Calculated properties

Compound & Symmetry & System & Method & Remark & Result & lab value \\
\hline
Sb$_2$SnTe$_4$ & R$\bar{3}$m & - & rev-vdW-DF2 & - & cell length a 4.367 Å; lattice parameter c 41.50 Å; density 6.343 g/cm³; average nearest-neighbor distance 3.084 Å & a = 4.31, c = 41.7 Å (hR7, electron diffraction), density = 6.493 g/cm³ (trigonal, calculated from lattice parameters) \\
LiNbO3-type ZnSnO3 & R3c & - & PBEsol & doubtful & atomic volume 11.3 Å³ per atom & - \\
GeS$_5$Se$_5$Sn$_4$ & P3m1 & -3% [11$\bar{2}$0] uniaxial strain, lateral dimensions fixed & PBE+D3(BJ) & - & average nearest-neighbor distance 2.592 Å; shortest center-to-vertex distance in the Ge coordination polyhedron 2.470 Å; longest Ge–X distance (X = first-shell neighbor) 2.537 Å & - \\
chalcopyrite CuGaSe2 & I-42d & +3% biaxial strain in the (001) plane & PBE & - & relative change in the (001) interplanar spacing -3.511 % & - \\
Si$_7$Sn & Cm & uniaxial [100] strain of +3% & r2SCAN & - & strain energy E$_s$ 8.778 meV/atom; σ$_{uniaxial}$ (tensile > 0) 4.324 GPa & - \\
trigonal BaSi2 & P-3m1 & +3% shear strain between [11-20] and [0001] & PBE & - & electronic DOS in a window of about ±0.2 eV centered on the Fermi energy 0.332 states/eV per atom; strain energy E$_s$ 3.403 meV/atom; shearing stress (τ) 1.418 GPa & - \\
C$_5$Si$_4$Sn & P3m1 & - & HSE06@PBE & - & computed minimum direct band gap 3.416 eV & - \\
AlB$_2$InN$_4$ & Pm & +2% (010) biaxial strain & PBE & - & electron band mass 0.24 m0 & - \\
HgSe$_2$Zn & P3m1 & at a pressure of 1 GPa & Stillinger-Weber (force field) & without LO-TO splitting & highest phonon wavenumber at q = 0 (without LO–TO splitting) 322 cm-1 & - \\
BaGeO3 & P63/mmc & - & PBE & - & computed minimum direct band gap 3.037 eV & - \\
GeO$_2$SnSr$_6$ & Pmma & Pmma chemical order, 33% hetero-pairs & HSE06 & doubtful: it includes the strain energy of another functional's geometry & energy relative to the ordered Imm2 structure 1.406 meV/atom & - \\
Ni$_2$PdPt & C2/m & - & LDA & - & magnetic moment per atom 0.50 μB/atom & - \\
LiCl & Pm-3m & - & PBE0 & - & computed minimum direct band gap 7.172 eV & LiCl (rock-salt, Fm-3m): band gap = 9.5 eV (approximate) \\
GeHfO$_8$Zr$_2$ & P1 & uniaxial [100] strain of +1.5% & LDA & - & computed minimum direct band gap 3.779 eV & - \\
Hg$_2$SeTe & R$\bar{3}$m & - & PET-OMat-S (machine-learned potential) & - & atomic volume 26.8 Å³ per atom & - \\
LaLuMgO$_4$ & I4mm & at a pressure of 6 GPa & PBEsol & - & relative volume change -3.580 % & - \\
tin dioxide & P2$_1$/c & lattice fixed to that of ZrO$_2$ & PBEsol & - & average nearest-neighbor distance 2.061 Å; mean bond length between the Sn site and its 7 nearest neighbours 2.153 Å & - \\
HfSn3S8 & C2/m & +1.5% biaxial strain in the (100) plane, other dimensions held & r²SCAN+D3(BJ) & - & average nearest-neighbor distance 2.569 Å; shortest center-to-vertex distance in the S coordination polyhedron 2.554 Å; longest S–X distance (X = first-shell neighbor) 2.603 Å & - \\
Au2CuInBi & P3m1 & - & r2SCAN & - & electronic DOS in a window of about ±0.2 eV centered on the Fermi energy 0.352 states/eV per atom & - \\
Ge$_2$O$_8$SiSn & Cmm2 & +1% (001) biaxial strain & HSE06@PBE & - & computed energy gap 3.10 eV & - \\
lead(II) sulfide & - & 2D form & LDA & - & average nearest-neighbor distance 2.643 Å; out-of-plane distance between the outermost atoms 2.818 Å; cell length a 4.121 Å; mean bond length between the Pb site and its 5 nearest neighbours 2.864 Å & - \\
O$_5$TaV & P2$_1$/m & - & PBEsol & - & atomic volume 12.8 Å³ per atom & O5TaV (Pnma): volume = 16.19 Å³/atom (diffraction) \\
potassium chloride & - & - & r2SCAN & - & cell length a 6.289 Å; density 1.991 g/cm³; average nearest-neighbor distance 3.144 Å; shortest center-to-vertex distance in the Cl coordination polyhedron 3.144 Å; longest Cl–X distance (X = first-shell neighbor) 3.144 Å & a = 6.29 Å (face-centered cubic, powder), density = 1.987 g/cm³ (sylvite, single crystal, 298 K) \\
BiNiSc & F$\bar{4}$3m & lattice fixed to that of ScNiSb & LDA & - & magnetic moment per atom 0.00 μB/atom & - \\
C$_4$Ge$_4$Si$_7$Sn & P3m1 & - & LDA & - & electronic DOS in a window of about ±0.4 eV centered on the Fermi energy 0.144 states/eV per atom & - \\
zinc oxide & - & uniaxial [11$\bar{2}$0] strain of -0.5% & PET-MAD-S 1.6 (machine-learned potential) & - & atomic volume 11.8 Å³ per atom & unstrained ZnO (P63mc): volume = 11.90 Å³/atom (293 K, diffraction) \\
Sc3InN4 & R-3m & - & LDA & doubtful: it includes the strain energy of another functional's geometry & energy relative to the ordered P2/m structure -9.813 meV/atom & - \\
NbSi$_8$V$_2$W & Pmmm & at a pressure of 4 GPa & PBE & - & electronic DOS in a window of about ±0.4 eV centered on the Fermi energy 0.336 states/eV per atom & - \\
NbP$_3$Ta$_2$ & Amm2 & - & SevenNet-0 (machine-learned potential) & - & G$_{VRH}$ 79.83 GPa; aggregate Young's modulus Y (VRH) 208.1 GPa; polycrystalline Poisson's ratio ν (Hill average) 0.303; isotropic aggregate V$_P$ 5.467 km/s; transverse elastic wave velocity in the polycrystal 2.905 km/s; Debye temperature from elastic constants 383.3 K & - \\
antimony(III) telluride & Pnma & +3% (100) biaxial strain & LDA & doubtful & reciprocal of the direction-averaged inverse hole effective mass 0.299 m0 & unstrained Sb2Te3 (R-3m): hole mass = 0.34 m_e (lower valence band, pocket principal axis m2) \\
CGe$_3$Si$_2$ & P3m1 & - & LDA & - & electronic DOS in a window of about ±0.2 eV centered on the Fermi energy 0.084 states/eV per atom & - \\
Nb3Mo3Al2 & R32 & +1% biaxial strain in the (0001) plane & PBEsol & - & relative change in the (0001) interplanar spacing -0.951 % & - \\